* intermetallic CaCu5 [P6/mmm]: GGA-PBEsol a-axis length 5.017 Å, unit-cell parameter c 3.982 Å [lab value: a = 5.1, c = 4.08 Å (Zn5Ca type)]
* Hf3Co2Ge3 (hafnium cobalt germanide) [Cmcm], (001) surface plane, slab thickness = 6.6 Å: r2SCAN meta-GGA density of electronic states g(E) within roughly 0.2 eV on either side of the Fermi level 0.909 states/eV per atom
* TaWMo2 [Cmm2]: GGA-PBE (remark: without LO-TO splitting) ω_max(Γ) 242 cm-1
* intermetallic Fe2CoNi [I-4m2]: MEAM (force field) bulk modulus K 197 GPa
* Pb10ZnCdTe12 [C2/m]: rSCAN (remark: doubtful: it includes the strain energy of another functional's geometry) heat of formation -0.4 eV/atom
* SnSi3O8 [Immm], point defect Bi_Sn, sublattice concentration 1/4: AM05 M_tot per cell 0.924 μB, highest spin moment of any atom 0.245 μB
* TaNiSi2 (tantalum nickel silicide) [Pmn21], (100) surface plane, slab thickness = 4.1 Å: GGA-PBEsol E_vac − EF 4.3 eV
* C14 ScOs2, point defect Hf_Sc, sublattice concentration 1/12: r²SCAN+SOC (remark: doubtful: it includes the strain energy of another functional's geometry) substitutional energy 0.0 eV
* BaSrAg4As4 (barium strontium silver arsenide) [I41/amd]: AM05 (remark: doubtful: it includes the strain energy of another functional's geometry) heat of formation -0.5 eV/atom
* MgCd4ZnS6 [Pm]: DFT-LDA electron effective mass m* 0.15 m_e
* beta-KBiS2, neutral point defect V_S, supercell of 28 atoms: r2SCAN meta-GGA average outward breathing displacement of the defect's nearest neighbours -0.034 Å, maximum host-atom displacement Δr_max 0.198 Å
* Hf4SSe6Te [Pm], neutral point defect Te_i, supercell of 24 atoms: PBE+D3(BJ) maximum host-atom displacement Δr_max 1.951 Å
* MgBi2TiO6 [R-3], (11-20) surface, 5.6 Å film: GGA-PBEsol average nearest-neighbor distance 1.962 Å, slab thickness between the outermost nuclei 5.530 Å, smallest interatomic separation 1.726 Å
* intermetallic NbCo2Al (110) surface [P4/mmm], slab thickness = 3.9 Å: r2SCAN meta-GGA surface energy per unit area 2.3 J m⁻²
* La2Si3N4O3 [P-421m]: GGA-PBEsol cell volume per atom 13 Å³/atom
* MoN (molybdenum nitride) [P63/mmc], point defect Mn_Mo (site 1 of 2), biaxial ε∥ = -0.8% on (0001), doping level 1/16: GGA-PBEsol a-axis length 2.809 Å, unit-cell parameter c 11.31 Å, avg. dopant–NN distance (6 neighbors) 2.133 Å, atomic volume change ΔΩ/Ω0 -0.383 %
* GeGa2Te4 [R3m], two-dimensional (2D) nanosheet, 2-layer-thick film: rev-vdW-DF2 (remark: doubtful) cleaving energy 0.3 J m⁻²
* ZnCd7S4Se3Te [Pm]: GGA-PBEsol (remark: doubtful: it includes the strain energy of another functional's geometry) Cd8S4Se3Te–Zn8S4Se3Te mixing energy (Pm endmembers as reference) -2.765 meV/atom
* WP (tungsten phosphide) [I41md], (110) surface plane, slab thickness = 5.7 Å: GGA-PBEsol E_vac − EF 4.7 eV
* HgZnSe2 (mercury zinc selenide) [P3m1]: PET-OMat-S (machine-learned potential) polycrystalline shear modulus in the Voigt-Reuss-Hill approximation 18.73 GPa, Young's modulus E in the Hill approximation 49.64 GPa, stiffness matrix element C11 70.00 GPa, stiffness matrix element C12 36.71 GPa, stiffness matrix element C13 30.72 GPa, stiffness matrix element C33 91.47 GPa
* β-FeB [Pnma]: GGA-PBEsol a-axis length 5.349 Å, b-axis length 2.942 Å, unit-cell parameter c 3.969 Å, D_calc 7.088 g/cc, average nearest-neighbor distance 1.958 Å, smallest interatomic separation 1.792 Å [lab value: a = 5.502, b = 2.948, c = 4.06 Å (300 K, diffraction, on the paper's own axes), density = 6.75 g/cm³]
* CsGaS2-mC16 (001) surface, slab thickness = 11.0 Å: HSE06 hybrid DFT calculated minimum direct band gap 3.681 eV
* TaNbN (tantalum niobium nitride) [P31m], neutral point defect O_i, supercell of 27 atoms: GGA-PBE density of electronic states g(E) within roughly 0.4 eV on either side of the Fermi level 0.427 states/eV per atom
* MoWS4, sheet: DFT-LDA electron affinity (EA) 4.2 eV